Calculated properties

crystal  symmetry  system  functional  remark  result  experiment
Al2AsSb  R3m  -  RPBE  doubtful: it includes the strain energy of another functional's geometry  configurational energy (P-4m2 ordering taken as zero) 5.639 meV/atom  -
NiFe  C2/m  +0.75% biaxial strain in the (100) plane  PBE  -  net magnetic moment μ 1.64 μ_B/atom  unstrained Fe0.5Ni0.5 (alloy, Fm-3m): saturation moment per atom 1.69 μB (experimental value quoted from Swartzendruber et al.)